With DFT (PBEsol), we obtain for AlGaNP [P1] a lowest Γ-point phonon frequency excluding acoustic modes (imaginary reported as negative) of 106.2 1/cm. With DFT (LDA), we obtain for KNaF2 [R-3m] a ΔH_f of -2.76 eV per atom. With hybrid DFT (HSE06), we obtain for BaCuGe3 [I4mm] a computed bandgap of 0.00 eV. Calculations on K2AlO2F [P-3m1] with DFT (PBEsol) yield an elastic constant C13 of 43.74 GPa, an elastic constant C33 of 226.4 GPa, an elastic constant C44 of 52.71 GPa, a Poisson's ratio (Hill) of 0.273, a longitudinal sound speed in the polycrystalline material of 6.913 km s⁻¹ and a speed of sound (shear waves, polycrystal) of 3.865 km s⁻¹. Calculations on ScB3N4 [P-43m] with PET-OMAD-S (machine-learned potential) (remark: without LO-TO splitting) yield a highest optical phonon frequency at Γ of 1004 1/cm. Calculations on Ta2Ru3C2N3 [P3m1] with DFT (PBEsol) yield a ΔH_f of 0.03 eV per atom. Calculations on K2LiF3 [C2/c] with PET-MAD-S 1.6 (machine-learned potential) yield a ΔH_f of -2.92 eV per atom. As measured, unstrained B (phase not stated) has a band gap of 1.55 eV (298 K). Calculations on α-elemental boron [R-3m] (+1.2% biaxial strain in the (0001) plane) with HISS yield a computed bandgap of 2.53 eV. With hybrid DFT (HSE06), we obtain for Sr2ScSbO6 [C2/m] a mean atomic volume of 13.0 Å^3/atom. With MS2, we obtain for LiYSe2 [P3m1] a directional harmonic mean hole mass ⟨1/m_h*⟩⁻¹ of 0.513 m_0. With HISS, we obtain for Al4SbN3 [Cm] a computed bandgap of 0.00 eV. With DFT (r2SCAN), we obtain for BaIr [R-3m] a unit cell dimension a of 4.389 Å, a c-axis lattice parameter of 27.20 Å, a mass density of 7.238 g/cc and a mean distance to the closest neighbouring atom of 2.915 Å. With MACE-MPA-0 (machine-learned potential), we obtain for Sn5SiO12 [Cm] a mean atomic volume of 16.7 Å^3/atom. Experimentally, Fe (Im-3m) has a saturation moment per atom of 2.22 μB (magnetization). With DFT (LDA), we obtain for omega-elemental iron [P6/mmm] a net magnetic moment μ of 2.36 μB per atom. With PET-OMAD-S (machine-learned potential), we obtain for La2Ga2AlAs5 [I-4m2] (on the lattice of In2Ga2AlAs5) (remark: without LO-TO splitting) a highest optical phonon frequency at Γ of 366 1/cm. With DFT (r2SCAN), we obtain for BaFe2SbAs [I4mm] (remark: doubtful: the cells may be in different spin or electronic states, so their differences needn't come from the stated change) a mean atomic volume of 21.4 Å^3/atom. Calculations on Bi2Sb2SSeTe4 [Cm] (+2% uniaxial strain along [001]) with r²SCAN+D3(BJ) yield a unit cell dimension a of 20.06 Å, a unit cell dimension b of 4.217 Å, a c-axis lattice parameter of 7.487 Å, a mass density of 6.776 g/cc, a mean distance to the closest neighbouring atom of 2.912 Å and a minimum distance from S to its nearest neighbors of 2.594 Å. Calculations on Ga6P2AsSb3 [P3m1] with PET-MAD-S 1.6 (machine-learned potential) (remark: without LO-TO splitting) yield a highest optical phonon frequency at Γ of 356 1/cm. With MACE-MPA-0 (machine-learned potential), we obtain for NaYSSe [R3m] (remark: without LO-TO splitting) a highest optical phonon frequency at Γ of 246 1/cm. Calculations on Li2SiTe3 [Cc] with DFT (r2SCAN) yield a d_avg (Te site to first-shell neighbours) of 2.532 Å. With MS2, we obtain for 211 MAX phase Ti2AlC a ΔH_f of -0.75 eV per atom. With DFT (PBEsol), we obtain for AgSnGaF6 [P312] (at 10 GPa) a lowest Γ-point phonon frequency excluding acoustic modes (imaginary reported as negative) of -106.7 1/cm, an average electronic part of the relative permittivity of 3.478 and a polarization-averaged long-wavelength refractive index of 1.865. With DFT (LDA), we obtain for Zn2Si2PAs3 [C2] (+3% biaxial strain in the (001) plane, other dimensions held) a computed direct band gap of 0.983 eV. Calculations on Ta2Mo [C2/m] with DFT (r2SCAN) yield an intrinsic resistivity at 300 K of 13.3 micro-ohm cm.